Computed values

According to DFT-PBEsol, BaCa2Sn [No. 63] (+0.8% biaxial strain in the (001) plane) has a volume of 38 Å³ per atom.
According to BEEF-vdW, Tl2WBr6 [Fm-3m] has a volume of 34 Å³ per atom.
At the DFT (r2SCAN) level, TaMnIrNi [No. 47] (remark: doubtful) shows a volume of 14 Å³ per atom.
At the rev-vdW-DF2 level, Pb2CdBr6 [P-31m] shows a volume of 34 Å³ per atom.
When unstrained TaS2 (P63/mmc) is measured, the volume is 19.18 Å³/atom (diffraction). According to rVV10, 2H-TaS2 [No. 194] (+2.4% uniaxial strain along [1-100]) has a volume of 20 Å³ per atom.
According to DFT-PBEsol, Rb3NiH6 [No. 225] has a volume of 16 Å³ per atom.
According to LC-ωPBE, NaBaCoH6 [No. 216] has a volume of 12 Å³ per atom.
In the lab, unstrained C6H18AlCl3N2 (Pnma) shows a volume of 10.38 Å³/atom (203 K, diffraction). According to PET-OMAD-S+D3(BJ) (machine-learned potential), C6H18AlCl3N2 [No. 62] (-1% uniaxial strain along [100]) has a volume of 9 Å³ per atom.